DFT results

MoRuNi2 (space group I4/mmm) / r²SCAN / ΔEf 0.03 eV atom⁻¹
Mn₂CoIn (space group F-43m, #216), -1.5% biaxial strain in the (111) plane, other dimensions held / DFT-LDA (remark: not the ground state) / density of states within about 0.2 eV of the Fermi energy 1.008 states/eV per atom / avg. Fermi velocity vF 2.400 10⁵ m/s / spin polarization P close to the Fermi level -43.84 % / largest atomic spin magnetic moment 3.192 Bohr magnetons
SrPdZnAl2 (space group I4mm) / GGA-PBEsol / density of states within about 0.2 eV of the Fermi energy 0.526 states/eV per atom / Hill shear modulus 32.06 GPa / Young's modulus (Voigt–Reuss–Hill average) 83.53 GPa / elastic stiffness c11 104.5 GPa / elastic stiffness c12 43.57 GPa / elastic stiffness c13 58.38 GPa
MgThI₂Br₄ (space group C2/m, #12) / rVV10 / atomic volume 37.0 Å^3/atom
YNiAs (space group P6₃mc, #186), on the lattice of YPdAs / GGA-PBEsol (remark: without LO-TO splitting) / highest optical phonon frequency at Γ 193 1/cm
AlNiP (space group P6₃/mmc, #194), on the lattice of MgNiP / r²SCAN / density of states within about 0.2 eV of the Fermi energy 0.473 states/eV per atom / largest atomic spin magnetic moment 0.002 Bohr magnetons
CoPd5 (space group P-62m), +2.25% biaxial strain in the (10-10) plane, other dimensions held / MEAM (force field) / wavenumber of the lowest-lying optical phonon at the Brillouin zone centre (negative if imaginary) 97.18 1/cm
ordered GaP₀.₈As₀.₂ (space group I-4m2, #119) / GGA-PBEsol / direction-averaged n(0) 3.343
Sr₃CdIn₂ (space group P4/mmm, #123) / PET-OMat-S (machine-learned potential) / ΔEf -0.41 eV atom⁻¹
CaLuSeS (space group R3m, #160) / TM (remark: doubtful: the cell isn't fully relaxed) / ΔEf -1.98 eV atom⁻¹
BeCdSe₂ (space group I-42d, #122) / GGA-PBEsol / electron effective mass 0.16 m₀
In₂O₃ (space group R3m, #160) / r²SCAN / atomic volume 13.4 Å^3/atom; vs expt.: In2O3 (R-3c): volume 12.61 Å³/atom (diffraction)
V₃Cu₂ (space group I4/mmm, #139), at 9 GPa / HSE (remark: without LO-TO splitting) / highest optical phonon frequency at Γ 342 1/cm
ordered SrScIn₀.₇₅Ga₀.₂₅ (space group I4mm, #107), -2% uniaxial strain along [110] / r²SCAN (remark: without LO-TO splitting) / highest optical phonon frequency at Γ 234 1/cm
ordered GaInTe₂.₅Se₀.₅ (space group Cm, #8) / r2SCAN+D3(BJ) / volumetric mass density 5.818 g/cm3 / mean nearest-neighbour (NN) spacing 2.614 Å / a 21.68 Å / b lattice parameter 4.188 Å / cell parameter along the c axis 6.828 Å / β (conventional cell) 90.91 degrees
FeGaO₃ (space group P6₃/mmc, #194) / optB86b-vdW (remark: not the ground state) / largest atomic spin magnetic moment 4.062 Bohr magnetons; vs expt.: FeGaO3 (Pc2_1n, Pna21): ordered moment 3.9 μB (for Fe, Fe1 site)
ordered MgSiP₀.₅Sb₀.₅As (space group C2, #5), +1.5% biaxial strain in the (001) plane / r²SCAN / E(ε) − E(0) 3.767 meV per atom / average in-plane stress (σxx + σyy)/2 (tensile > 0) 1.644 GPa
GaAl₂B₂N₅ (space group Imm2, #44) / GGA-PBEsol / Hill shear modulus 160.5 GPa / Young's modulus (Voigt–Reuss–Hill average) 396.1 GPa / polycrystalline Poisson's ratio ν (Hill average) 0.234 / empirically estimated Vickers hardness 24.24 GPa / polycrystalline longitudinal elastic wave velocity vl 10.55 km s⁻¹
ordered In₀.₄Ga₀.₂Al₀.₄P (space group R3m, #160), at 1 GPa / r²SCAN / atomic volume 22.2 Å^3/atom
Mo₂PtCo (space group Pmm2, #25) / GGA-PBEsol / wavenumber of the lowest-lying optical phonon at the Brillouin zone centre (negative if imaginary) 126.3 1/cm
Al₆N₅P (space group P31m, #157) / PET-OMAD-S (machine-learned potential) / bulk modulus 167 GPa
Cu₂IrAg (space group Pmmm, #47) / GGA-PBEsol / density of states within about 0.2 eV of the Fermi energy 0.887 states/eV per atom / avg. Fermi velocity vF 3.601 10⁵ m/s / Hill shear modulus 56.83 GPa / Young's modulus (Voigt–Reuss–Hill average) 154.2 GPa / orientationally averaged unscreened plasma frequency 5.635 eV / product of resistivity and electron mean free path, averaged over directions 7.333 10⁻¹⁶ Ω m²
Li₂TlGaTe₄ (space group I-4, #82), -1% uniaxial strain along [001] / GGA-PBEsol (remark: without LO-TO splitting) / highest optical phonon frequency at Γ 342 1/cm
Rb2PbF2Cl2 (space group I4/mmm), on the lattice of Cs2PbF2Cl2 / HSE (remark: without LO-TO splitting) / highest optical phonon frequency at Γ 177 1/cm